1. potassium cyanide (space group Imm2): GGA-PBE ΔH_f -0.3 eV atom⁻¹; vs observed: KCN (Fm-3m): formation enthalpy -113.5 kJ/mol (298 K)
2. antimony sulphoiodide (space group Pnma): optB86b-vdW V/N 32 Å3/atom; vs observed: volume 29.49 Å³/atom (diffraction)